DFT results

| compound | symmetry | case | theory | remark | result | experiment |
|---|---|---|---|---|---|---|
| vanadium zinc aluminum carbide (V$_{4}$ZnAlC$_{2}$) | P$\bar{6}$m2 | - | optB86b-vdW | - | DOS near E$_{F}$ (about ±0.2 eV) 0.596 states/eV per atom | - |
| SrSiP | P4/nmm | - | HSE06 | - | DOS near E$_{F}$ (about ±0.2 eV) 0.243 states/eV per atom | - |
| intermetallic MgNiIn | I4mm | - | r2SCAN+rVV10 | - | DOS near E$_{F}$ (about ±0.2 eV) 0.376 states/eV per atom; Fermi velocity averaged over the Fermi surface 6.537 10⁵ m/s | - |
| vanadium palladium carbide (V$_{2}$Pd$_{2}$C) | R$\bar{3}$m | - | rMS-RPBEl | - | DOS near E$_{F}$ (about ±0.2 eV) 1.001 states/eV per atom | - |
| Au$_{2}$PSe$_{4}$ | I$\bar{4}$2m | - | PBEsol | - | DOS near E$_{F}$ (about ±0.2 eV) 0.666 states/eV per atom; Hill shear modulus 7.53 GPa; Young's modulus (Voigt–Reuss–Hill average) 21.05 GPa; C$_{11}$ 37.21 GPa; C$_{12}$ 27.75 GPa; C$_{13}$ 33.67 GPa | - |
| C54-TiSi$_{2}$ | - | - | r2SCAN | - | DOS near E$_{F}$ (about ±0.2 eV) 0.344 states/eV per atom; direction-averaged ω$_{p}$ 5.298 eV; orientationally averaged ρλ figure of merit 12.22 10⁻¹⁶ Ω m² | plasma energy 4.2 eV (Drude fit to optical constants) |
| intermetallic ScNi$_{5}$Al$_{4}$ | P4/mmm | - | HSE06 | - | DOS near E$_{F}$ (about ±0.2 eV) 0.370 states/eV per atom | - |
| PdNiSi2 | Pmn21 | - | optB86b-vdW | - | DOS near E$_{F}$ (about ±0.2 eV) 0.300 states/eV per atom | - |
| platinum cobalt nickel silicide (PtCoNi$_{2}$Si$_{2}$) | P4mm | fixed PtPdNi$_{2}$Si$_{2}$ cell | r2SCAN | - | DOS near E$_{F}$ (about ±0.2 eV) 0.191 states/eV per atom; electron spin polarization in an energy window around E$_{F}$ -17.36 %; maximum local spin moment 1.241 μ_B | - |
| intermetallic Co$_{2}$AgAl | P3m1 | uniaxial strain ε = +1% along [1$\bar{1}$00] | PBEsol | - | DOS near E$_{F}$ (about ±0.2 eV) 0.797 states/eV per atom; Fermi velocity averaged over the Fermi surface 2.914 10⁵ m/s; electron spin polarization in an energy window around E$_{F}$ -47.58 %; maximum local spin moment 1.833 μ_B; ΔE vs. the undeformed cell 0.487 meV per atom; uniaxial normal stress (compression negative) 1.404 GPa | - |
| intermetallic Cu$_{3}$Al$_{5}$ | Fmm2 | - | HSE06 | - | DOS near E$_{F}$ (about ±0.2 eV) 0.246 states/eV per atom | - |
| intermetallic LaNiGa | C2/m | - | r2SCAN+rVV10 | - | DOS near E$_{F}$ (about ±0.2 eV) 0.657 states/eV per atom | - |
| intermetallic LaY$_{3}$Ag$_{2}$ | P4/mmm | - | rev-vdW-DF2 | - | DOS near E$_{F}$ (about ±0.2 eV) 1.143 states/eV per atom | - |
| Sc2Ti3Ir | R-3m | - | HISS | - | DOS near E$_{F}$ (about ±0.2 eV) 0.530 states/eV per atom; electron spin polarization in an energy window around E$_{F}$ -54.96 %; maximum local spin moment 1.042 μ_B | - |
| intermetallic TiRuCu | I4mm | - | r2SCAN+SOC | - | DOS near E$_{F}$ (about ±0.2 eV) 0.840 states/eV per atom; Fermi velocity averaged over the Fermi surface 2.547 10⁵ m/s | - |
| Si5C3 | R3m | +2% uniaxial strain along [0001] | PBEsol | - | DOS near E$_{F}$ (about ±0.2 eV) 0.235 states/eV per atom; uniaxial normal stress (compression negative) 4.669 GPa | - |
| VW$_{3}$CN | Imm2 | - | HSE12s | - | DOS near E$_{F}$ (about ±0.2 eV) 0.248 states/eV per atom | - |
| intermetallic Sc$_{2}$CuSn | F$\bar{4}$3m | - | LDA | - | DOS near E$_{F}$ (about ±0.2 eV) 1.937 states/eV per atom; Fermi velocity averaged over the Fermi surface 1.456 10⁵ m/s | - |
| ZrNb3Al2C2 | P3m1 | - | HSE06 | - | DOS near E$_{F}$ (about ±0.2 eV) 0.325 states/eV per atom | - |
| molybdenum phosphide (Mo$_{3}$P) | Pm$\bar{3}$n | - | r2SCAN | doubtful | DOS near E$_{F}$ (about ±0.2 eV) 0.512 states/eV per atom | - |
| TiZn3 | P63/mmc | - | r2SCAN | - | DOS near E$_{F}$ (about ±0.2 eV) 0.454 states/eV per atom | - |
| indium copper antimonide (InCuSb) | F$\bar{4}$3m | fixed AgCuSb cell | r2SCAN | doubtful | DOS near E$_{F}$ (about ±0.2 eV) 0.351 states/eV per atom; Fermi velocity averaged over the Fermi surface 10.85 10⁵ m/s | - |
| intermetallic CuInSn | P2/m | - | optB86b-vdW | - | DOS near E$_{F}$ (about ±0.2 eV) 0.322 states/eV per atom | - |
| ZrTi2Se6 | P-3m1 | -2.4% uniaxial strain along [1-100] | r2SCAN+D3(BJ) | - | DOS near E$_{F}$ (about ±0.2 eV) 0.175 states/eV per atom; ΔE vs. the undeformed cell 4.404 meV per atom; uniaxial normal stress (compression negative) -2.571 GPa | - |